| crystal | space group | system | expt. | method | remark | result |
|---|---|---|---|---|---|---|
| InGa2Al2N5 | R3m | neutral N vacancy (site 3 of 5), 30-atom cell, from the pure elements | - | DFT (PBEsol) | - | formation energy 4.02 eV |
| Hf2TiCN2 | P3m1 | - | - | r2SCAN meta-GGA | - | unit-cell edge length a 3.175 Å; cell length c 7.689 Å |
| TiNiSi | F-43m | (110) surface, 7.9 Å film | - | MACE-MPA-0+D3(BJ) (machine-learned potential) | - | surface formation energy 2.68 J m-2 |
| PtCoCuNi5 | I212121 | - | - | PET-OMat-S (machine-learned potential) | - | atomic volume 11.6 Å³/atom |
| (1 1 1)-oriented La<sub>3</sub>Ga surface | Pm-3m | film thickness 11.4 Å | - | LDA (VWN) | - | mean density of states in a window of roughly ±0.2 eV centred on E<sub>F</sub> 1.254 states/eV per atom |
| (11-20)-oriented CuGaS<sub>2</sub> surface | P3m1 | film thickness 3.7 Å | - | DFT-LDA | doubtful: it includes the strain energy of another functional's geometry | surface formation energy 0.44 J m-2 |
| VO<sub>2</sub>(R) | - | - | - | DFT (PBE) | - | mean density of states in a window of roughly ±0.2 eV centred on E<sub>F</sub> 0.514 states/eV per atom; spin polarization near E<sub>F</sub> 97.97 %; largest local magnetic moment (spin contribution) 1.034 Bohr magnetons |
| (1 0 0)-oriented TiTaGe<sub>2</sub>Si<sub>2</sub> surface | C2 | film thickness 6.4 Å | - | r2SCAN meta-GGA | - | nearest-neighbor distance averaged over all atoms 2.565 Å; separation of the film's two opposite outermost atomic planes 4.750 Å; shortest nearest-neighbor distance 2.506 Å |
| LiBi | P4/mmm | (110) surface, 4.7 Å film | - | DFT (PBEsol) | doubtful | mean density of states in a window of roughly ±0.2 eV centred on E<sub>F</sub> 0.425 states/eV per atom |
| (11-20)-oriented GaBAs<sub>2</sub> surface | R3m | film thickness 7.5 Å | - | DFT (PBE) | - | surface formation energy 0.42 J m-2 |
| In<sub>2</sub>GaAl<sub>2</sub>N<sub>5</sub> | Imm2 | - | - | AM05 | doubtful | directionally averaged hole effective mass (harmonic mean) 1.033 m_0 |
| Pt<sub>3</sub>NiAl<sub>4</sub> | R3 | neutral interstitial H atom (H<sub>i</sub>), 32-atom supercell | - | DFT (PBEsol) | - | greatest distance moved by any host atom 0.161 Å |
| (11-20)-oriented In<sub>3</sub>P<sub>2</sub>As surface | P3m1 | film thickness 4.2 Å | - | PBE+D3 | - | IP 5.25 eV |
| CoSi2 | - | (110) film, about 9 Å thick, with Mo for the outermost Si | - | vdW-DF-C09 | - | mean density of states in a window of roughly ±0.2 eV centred on E<sub>F</sub> 0.945 states/eV per atom; spin polarization near E<sub>F</sub> -6.39 %; largest local magnetic moment (spin contribution) 0.137 Bohr magnetons |
| (11-20)-oriented rhombohedral GeSe surface | - | film thickness 15.7 Å | bulk GeSe (Pnma): band gap 1.08 eV (powder, optical reflectance) | HSE06@PBE | - | calculated energy gap 0.95 eV |
| NbOBrI | C2 | two-dimensional crystal, 2L | - | r2SCAN+rVV10 | - | IP 5.61 eV |
| Zn<sub>2</sub>SeS | P-4m2 | - | - | PET-OMat-S (machine-learned potential) | - | ZnS–ZnSe mixing energy (F-43m endmembers as reference) 10.06 meV atom⁻¹ |
| (11-20)-oriented Hf<sub>2</sub>Zr<sub>2</sub>CN<sub>3</sub> surface | P-3m1 | film thickness 6.3 Å | - | DFT-LDA | - | mean density of states in a window of roughly ±0.2 eV centred on E<sub>F</sub> 0.648 states/eV per atom |
| HgS | - | film with its surfaces parallel to the (110) planes, ca. 10 Å thick, outermost sulfur exchanged for tellurium | - | DFT (PBEsol) | - | nearest-neighbor distance averaged over all atoms 2.549 Å; out-of-plane distance between the outermost atoms 9.461 Å; nearest-neighbor distance between a substituted site and the rest of the film 2.737 Å |
| HfZrN2 | P-6m2 | (11-20) surface, 7.9 Å film | - | DFT (PBE) | - | nearest-neighbor distance averaged over all atoms 2.170 Å; separation of the film's two opposite outermost atomic planes 6.329 Å; shortest nearest-neighbor distance 2.070 Å |
| In<sub>2</sub>GaSb<sub>3</sub> | P3m1 | - | - | DFT (PBE) | - | unit-cell edge length a 4.596 Å; cell length c 11.27 Å |
| (1 1 0)-oriented Ta surface | Im-3m | film thickness 11.6 Å | - | BLYP | - | mean density of states in a window of roughly ±0.2 eV centred on E<sub>F</sub> 1.456 states/eV per atom |
| HfSnS<sub>4</sub> | - | Cl on the S site (Cl<sub>S</sub>) (next to 2 Hf and 1 Sn) in a sheet, 12.5% Cl-doped | - | DFT (PBE) | - | mean density of states in a window of roughly ±0.4 eV centred on E<sub>F</sub> 0.160 states/eV per atom |
| 2H-SnS<sub>2</sub> | - | two-dimensional crystal, 2L | - | PET-MAD-S 1.6+D3(BJ) (machine-learned potential) | - | energy of cleavage 0.30 J m-2 |